Simulation summary

1. Ta₂W (space group I4/mmm, no. 139): r²SCAN (remark: without LO-TO splitting) maximum zone-center phonon frequency (no LO-TO splitting) 174 cm^-1
2. HgGeF₆ (space group R3̄, no. 148): PET-MAD-S 1.6 (machine-learned potential) elastic stiffness coefficient c44 17.98 GPa, Hill-averaged Poisson ratio 0.325, longitudinal sound velocity vl (polycrystalline) 2.684 km/s, aggregate shear-wave velocity VS 1.367 km/s, ΘD (elastic) 192.0 K
3. InAl₄N₂As₃ (space group R3m, no. 160): r²SCAN lowest zone-center optical phonon frequency (negative if imaginary) 48.12 cm^-1
4. KAlSiO4 (space group I-4): PBEsol+D3(BJ) formation energy -2.78 eV per atom; vs observed: KAlSiO4 (kaliophilite): formation enthalpy -2121.3 kJ/mol, or -3.1408 eV/atom (298 K)
5. GaBNP (space group P3m1, no. 156): r2SCAN-L computed bandgap energy 0.00 eV
6. W2Mo2Ge3Si5 (space group P4mm): vdW-DF3-opt1 mean atomic volume 14.1 A^3/atom
7. LaFClI (space group R3m, no. 160): HSE06+D3 computed direct band gap 4.232 eV
8. CdInGaSe₂Te₂ (space group C2, no. 5), at 3 GPa: PBEsol lowest zone-center optical phonon frequency (negative if imaginary) 47.31 cm^-1
9. RbLiTeBr6 (space group P312): r²SCAN ρ 3.508 g/cm^3, nearest-neighbor distance averaged over all atoms 2.809 Å, length of lattice vector a 7.046 Å, lattice constant c 7.700 Å, mean bond length between the Br site and its 2 nearest neighbours 2.734 Å
10. Hf₂TiC₃ (space group I4/mmm, no. 139), on the lattice of Hf2ZrC3: r2SCAN+SOC electronic density of states near the Fermi level (within about 0.2 eV) 0.128 states/eV per atom
11. PSe₂ (space group C2, no. 5): MACE-MPA-0+D3(BJ) (machine-learned potential) (remark: doubtful) lowest zone-center optical phonon frequency (negative if imaginary) 25.50 cm^-1
12. KNi₂Se₂ (space group I4/mmm, no. 139), at 4 GPa: HISS (remark: doubtful: it relaxed to a cell whose proportions differ from the given one's by over 8%) computed bandgap energy 0.00 eV; vs observed: KNi2Se2 (I4/mmm) at ambient pressure: band gap 0 eV (a metal, no gap)